Ca2FePtO6 (space group No. 14) by r2SCAN+U => largest atomic moment 3.89 μB, magnetisation 0.00 T, size of the spin polarisation at Fermi level 0.00 %, lead of parallel spins over the best other order -15 meV per magnetic atom
kusachiite (Bi2CuO4) by DFT-r2SCAN => largest atomic moment 0.61 μB, magnetisation 0.00 T, lead of parallel spins over the best other order -11 meV per magnetic atom [measured: ordered moment 0.93 μB (for Cu, 1.5 K, neutron powder diffraction)]
CaCrF6 (space group No. 148) by r2SCANh (remark: the magnetic order is undecided) => largest atomic moment 1.63 μB, magnetisation 0.20 T, lead of parallel spins over the best other order 0.0 meV per magnetic atom
LaFeB (space group No. 139) by revTPSS (remark: the magnetic order is undecided) => largest atomic moment 0.23 μB, magnetisation 0.00 T, size of the spin polarisation at Fermi level 0.00 %, lead of parallel spins over the best other order 0.0 meV per magnetic atom
Ag2ZrF7 (space group No. 15) by PBE0 (remark: the magnetic order is undecided) => largest atomic moment 0.33 μB, magnetisation 0.08 T
CeMg2Rh (space group No. 63) by DFT-r2SCAN (remark: the magnetic order is undecided) => largest atomic moment 0.86 μB, magnetisation 0.01 T, size of the spin polarisation at Fermi level 0.00 %, lead of parallel spins over the best other order -2 meV per magnetic atom
TiSeBr (space group No. 11) by r2SCAN+D4 => largest atomic moment 0.74 μB, magnetisation 0.00 T, size of the spin polarisation at Fermi level 0.00 %, lead of parallel spins over the best other order -19 meV per magnetic atom
Cs12K3Au4 (space group No. 229) by DFT-r2SCAN => largest atomic moment 0.03 μB, magnetisation 0.00 T, size of the spin polarisation at Fermi level 0.00 %
Tm3Fe2Ge3 (space group No. 63) by DFT-PBEsol (remark: 4f moments left out; the magnetic order is undecided) => largest atomic moment 0.95 μB, magnetisation 0.00 T, size of the spin polarisation at Fermi level 0.00 %, lead of parallel spins over the best other order -4 meV per magnetic atom
Fe21Al2B6 (space group No. 225) by DFT-r2SCAN => largest atomic moment 3.05 μB, magnetisation 1.91 T, size of the spin polarisation at Fermi level 28 %, lead of parallel spins over the best other order 47 meV per magnetic atom
CoP2O7 (space group No. 14) by r2SCAN+U (remark: the magnetic order is undecided) => largest atomic moment 0.92 μB, magnetisation 0.10 T, lead of parallel spins over the best other order 0.0 meV per magnetic atom
La2Bi2O7 (space group No. 227) by DFT-r2SCAN (remark: the magnetic order is undecided) => largest atomic moment 0.05 μB, magnetisation 0.03 T, size of the spin polarisation at Fermi level 33 %
Mn3Ir (space group No. 194) by DFT-r2SCAN => largest atomic moment 3.75 μB, magnetisation 0.83 T, size of the spin polarisation at Fermi level 33 %, lead of parallel spins over the best other order -333 meV per magnetic atom [measured: Mn3Ir (L12 (AuCu3 type), Pm-3m): ordered moment 2.6 μB (for Mn)]
Heusler Fe2TiSn (space group Fm-3m) by DFT-r2SCAN => largest atomic moment 2.19 μB, magnetisation 0.00 T, size of the spin polarisation at Fermi level 0.00 %
La5Ir2 (space group No. 15) by DFT-r2SCAN (remark: the magnetic order is undecided) => largest atomic moment 0.04 μB, magnetisation 0.02 T, size of the spin polarisation at Fermi level 6 %, lead of parallel spins over the best other order 3 meV per magnetic atom
InCr(BO3)2 (space group No. 148) by DFT-r2SCAN (remark: the magnetic order is undecided) => largest atomic moment 2.46 μB, magnetisation 0.37 T, lead of parallel spins over the best other order 0.0 meV per magnetic atom
TbScGe (space group No. 139) by DFT-r2SCAN (remark: 4f moments left out) => largest atomic moment 0.26 μB, magnetisation 0.15 T, size of the spin polarisation at Fermi level 48 %, lead of parallel spins over the best other order 13 meV per magnetic atom
Ba4Ga3Si (space group No. 25) by DFT-r2SCAN => largest atomic moment 0.10 μB, magnetisation 0.00 T, size of the spin polarisation at Fermi level 0.00 %, lead of parallel spins over the best other order -11 meV per magnetic atom
NiAuF6 (space group No. 2) by DFT-r2SCAN => largest atomic moment 1.54 μB, magnetisation 0.12 T, lead of parallel spins over the best other order 7 meV per magnetic atom
FeCo3Ge (space group No. 198) by DFT-r2SCAN => largest atomic moment 2.62 μB, magnetisation 1.53 T, size of the spin polarisation at Fermi level 61 %, lead of parallel spins over the best other order 146 meV per magnetic atom
RbCu5V3O13 (space group No. 2) by r2SCAN+U (remark: the magnetic order is undecided) => largest atomic moment 0.72 μB, magnetisation 0.00 T, lead of parallel spins over the best other order -8 meV per magnetic atom
L12 TiCo3 (space group Pm-3m) by DFT-r2SCAN => largest atomic moment 1.33 μB, magnetisation 0.72 T, size of the spin polarisation at Fermi level 93 %
Ti3Co4Ga (space group R-3m) by DFT-r2SCAN => largest atomic moment 1.29 μB, magnetisation 0.34 T, size of the spin polarisation at Fermi level 100 %, lead of parallel spins over the best other order 67 meV per magnetic atom
SrFe(PO4)F2 (space group No. 14) by r2SCAN+U => largest atomic moment 4.06 μB, magnetisation 0.00 T, lead of parallel spins over the best other order -28 meV per magnetic atom